formula	space group	case	experiment	theory	remark	maximum zone-center phonon frequency (no LO-TO splitting) [cm^-1]
trigonal Al2CuNi3	P3m1, #156	-	-	PET-OMat-S (machine-learned potential)	without LO-TO splitting	380
Hg2SSe	Pmn21	-	-	DFT (PBEsol)	without LO-TO splitting	258
monoclinic HgAg2GeSSe3	Cm, #8	(001) biaxial strain, ε = -0.5%	-	PET-OMAD-S (machine-learned potential)	without LO-TO splitting	339
rhombohedral SnPb4Se2Te3	R3m, #160	-	-	MACE-MPA-0 (machine-learned potential)	without LO-TO splitting	151
ZrTaSi	I4/mmm	-	-	PET-OMAD-S (machine-learned potential)	without LO-TO splitting	342
monoclinic ordered Al2S2Te0.5Se0.5	Cm, #8	(100) biaxial strain, ε = -3%	-	r²SCAN+D3(BJ)	without LO-TO splitting	526
B1 barium oxide	-	(001) biaxial strain, ε = +2.4%	unstrained BaO (Fm-3m): highest zone-centre phonon = 146 cm⁻¹ (infrared TO mode)	r2SCAN meta-GGA	without LO-TO splitting	150
tetragonal VCu2NaSe4	P-42m, #111	-	-	DFT (PBEsol)	without LO-TO splitting	358
Cs2Pb2O3	R-3m	-	-	DFT-LDA	without LO-TO splitting	639
Ni4AuCuSn2	Amm2	-	-	SevenNet-l3i5 (machine-learned potential)	without LO-TO splitting	220
SrLaAu2Sb2	P-3m1	-	-	PET-MAD-S 1.6 (machine-learned potential)	without LO-TO splitting	147
orthorhombic copper germanate	-	-	highest zone-centre phonon = 890.9 cm⁻¹ (orthorhombic, non-dimerized, single crystal, inelastic neutron scattering)	rVV10	not the ground state; without LO-TO splitting	756
Ta2NbRu6Pt3	C2/m	at 8 GPa	-	DFT (PBEsol)	without LO-TO splitting	251
trigonal V4W3Ta2	P-3m1, #164	-	-	MACE-MPA-0 (machine-learned potential)	without LO-TO splitting	248
SrPdSn2Si	I4mm	-	-	HSE12s	without LO-TO splitting	319
tetragonal GaZrSc2C	P4/mmm, #123	-	-	HSE06 hybrid DFT	without LO-TO splitting	593